Computed values

r²SCAN+rVV10 predicts that CsAgF5 (space group P2_1, monoclinic) has a mean atomic volume of 17.4 A^3/atom.
r2SCAN predicts that EuOs2As2 (space group I4/mmm, tetragonal) has a mean atomic volume of 19.2 A^3/atom.
r2SCAN predicts that HfFeCo2 (space group Fm-3m, cubic) has a mean atomic volume of 13.7 A^3/atom.
r2SCAN predicts that CaMgPt2 (space group Fm-3m, cubic) has a mean atomic volume of 18.2 A^3/atom.
r2SCAN predicts that ThRuTe (space group F-43m, cubic) has a mean atomic volume of 24.9 A^3/atom.
r²SCAN0 gives RbBeSiF7 (space group P3m1, trigonal) a mean atomic volume of 15.0 A^3/atom.
When NiSbS (P213) is measured, the volume is 17.41 Å³/atom (diffraction). r2SCAN predicts that ullmannite NiSbS has a mean atomic volume of 17.4 A^3/atom.
r²SCAN+U gives Mg3NiO4 (space group C2/c) a mean atomic volume of 9.2 A^3/atom.
PBE predicts that NaAlTe2 (space group Pna2_1, orthorhombic) has a mean atomic volume of 35.4 A^3/atom.
r²SCAN+U gives LiBe2FeO4 (space group R-3m, rhombohedral) a mean atomic volume of 8.1 A^3/atom.
Measurements on CsIO4 (Pnma) find a volume of 21.20 Å³/atom (diffraction). r2SCAN predicts that CsIO4 (space group I4_1/a, tetragonal) has a mean atomic volume of 21.7 A^3/atom.
r2SCAN gives MnCo4B2P (space group I4/mcm, tetragonal) a mean atomic volume of 9.5 A^3/atom.